[DFT-HSE06] Ba₂LaNbO₆ (C2/m, #12), uniaxial ε_[100] = +2%, ε_⊥ = 0: lowest zone-centre optic mode frequency (negative when imaginary) = 12.52 1/cm
[DD-r2SCANH] Ba₂Br₃H₃O₃Sr (R3, #146), uniaxial ε_[11-20] = +2%, ε_⊥ = 0: computed lowest direct bandgap = 7.077 eV
[PET-OMAD-S (machine-learned potential)] ordered In₀.₅Al₀.₅Sb (R3m, #160), +0.8% [11-20] uniaxial strain: lowest zone-centre optic mode frequency (negative when imaginary) = 31.95 1/cm
[DFT-r2SCAN] Al₂GaN₄Sc (Pmm2, #25), with the lattice vectors of YAl₂GaN₄ (remark: without LO-TO splitting): highest phonon wavenumber at q = 0 (without LO–TO splitting) = 678 1/cm
[DFT-HSE06] ordered W₁.₅Mo₀.₅Ru (P4/mmm, #123) (remark: doubtful: the cell is unstable against strain in DFT): elastic modulus C11 = 257.9 GPa, elastic modulus C12 = 435.7 GPa, elastic modulus C13 = 258.9 GPa, elastic modulus C33 = 455.5 GPa, elastic modulus C44 = 153.7 GPa
[DFT-r2SCAN] BaPtSn₃ (I4mm, #107): crystal density = 8.428 g/cc, mean nearest-neighbour distance = 2.862 angstrom, unit-cell parameter a = 4.929 angstrom, c = 11.17 angstrom, average distance from the Sn site to the atoms in its nearest-neighbour shell = 2.924 angstrom [observed: a = 4.85 Å (single crystal, single-crystal X-ray diffraction)]
[DFT (LDA)] Zr2SiGeO8 (I-4m2), +2% biaxial strain in the (110) plane: computed VBM–CBM gap = 4.55 eV
[DFT-HSE06] NaBaSF (P4/nmm), +1.2% uniaxial strain along [001]: computed VBM–CBM gap = 4.31 eV
[DFT-PBEsol] NiRhScY (F-43m, #216): lowest zone-centre optic mode frequency (negative when imaginary) = 107.7 1/cm, EPC constant λ = 0.234, mean free path of electrons at 300 K = 11.41 nm
[DFT-r2SCAN] Cs2LiWF6 (Fm-3m): DOS near E_F (about ±0.2 eV) = 1.613 states/eV per atom
[DFT-PBEsol] Co₂RuSi₂ (I4/mmm, #139), ε_biax = -1% in the (001) plane: lowest zone-centre optic mode frequency (negative when imaginary) = 46.78 1/cm
[M05] Cl₂HK₃ (P-3m1, #164), uniaxial ε_[11-20] = +1.5%, ε_⊥ = 0: computed VBM–CBM gap = 5.52 eV